Computed values

According to HLE17, MgHg2Te3 (space group Cm) has a theoretical VBM–CBM gap of 0.7 eV.

In experiments on SnNb2O6 (C2/c), the optical gap is 2.33 eV (roughly, with about 2.45 eV in most powders from a flux, at an unstated temperature, by diffuse reflectance). At the HSE06 level, foordite tin niobate shows a theoretical VBM–CBM gap of 2.5 eV.

At the HSE06 level, MgPd₅ (space group Cmmm) (at 1.5 GPa) shows a theoretical VBM–CBM gap of 0.0 eV.

At the HSE06 level, Ca₄Zn (space group I4/m) (using the Sr₄Zn cell parameters) shows a theoretical VBM–CBM gap of 0.0 eV.

According to evGW@r2SCAN, ordered Mg₀.₂₅Cd₀.₇₅S (space group I4̄2m) has a theoretical VBM–CBM gap of 3.2 eV.

At the LDA level, Sn₃SeTe₂ (space group P3̄m1) (using the Ge₃SeTe₂ cell parameters) shows a theoretical VBM–CBM gap of 0.0 eV.

At the r2SCAN+D3(BJ)-ATM level, Na₂Li₂CaP₂ (space group R3̄m) shows a theoretical VBM–CBM gap of 1.6 eV.

At the HSE06 level, Mn2CoGe (space group F-43m) (-3% biaxial strain in the (001) plane) shows a theoretical VBM–CBM gap of 0.0 eV.